Computed values

compound	space group	case	theory	remark	result	lab value
AgLiB2Si2	P-3m1, No. 164	external pressure of 3 GPa	DFT-PBE	-	theoretical VBM–CBM gap 0.00 eV	-
cubic SbNa3	Fm-3m	-	MACE-MPA-0 (machine-learned potential)	-	E_f -0.41 eV/atom	SbNa3 (P63/mmc): formation enthalpy -219.5 kJ/mol (298 K)
Sn2CaBaO6	P4/mmm, No. 123	-	DFT-r2SCAN	-	C33 312.7 GPa; C44 83.11 GPa; ν (Hill average) 0.258; longitudinal wave speed c_L in a polycrystal 6.809 km s⁻¹; polycrystalline shear wave velocity 3.890 km s⁻¹; Debye temperature from elastic wave velocities 540.3 K	-
ZnMg3O4	R-3m, No. 166	-	DFT-PBEsol	-	VRH shear modulus G 102.0 GPa; Hill-averaged Young's modulus 253.7 GPa; C11 321.7 GPa; C12 93.32 GPa; C13 80.40 GPa	-
GaIn3Se4	Pm, No. 6	ε_[100] = -3.6%, uniaxial	r2SCAN+D4	-	electron effective mass 0.13 m0	-
SnGeSe4	I-4, No. 82	(001) in-plane biaxial strain of -0.75%	DFT-PBE	-	hole effective mass m_h* harmonically averaged over directions 0.485 m0; strain energy E_s 0.143 meV/atom; average in-plane normal stress (+ tensile, − compressive) -0.074 GPa	-
beta-Si3N4	-	-	DFT-PBE	-	theoretical minimum direct band gap 4.593 eV	Si3N4 (γ, spinel, Fd-3m): band gap 5.05 eV
AlGaLi2O4	C2/m, No. 12	-	DFT-PBEsol	-	electron effective mass 0.47 m0	-
Ru2GeSi	P2_1, No. 4	ε_[001] = -0.8%, uniaxial	DFT-PBEsol	-	cell length a 4.769 Å; b-axis lattice constant 4.777 Å; unit cell dimension c 4.732 Å; ρ 9.332 g/cm^3; nearest-neighbor distance averaged over all atoms 2.412 Å; shortest Ru–X distance (X in the first shell) 2.394 Å	-
PdFe	Pm-3m, No. 221	-	DFT-PBE	not the ground state	E_f 0.07 eV/atom	-
La2ScAlO6	I4/m	+1.5% biaxial strain in the (100) plane	DFT-PBEsol	-	V/N 12.1 A^3/atom	-
rutile MgF2	P4_2/mnm, No. 136	uniaxial ε_[100] = -4.5%, ε_⊥ = 0	WC	without LO-TO splitting	ω_max(Γ) 529 cm⁻¹	unstrained MgF2 (P42/mnm): highest zone-centre phonon 515 cm⁻¹ (polarized Raman scattering at room temperature)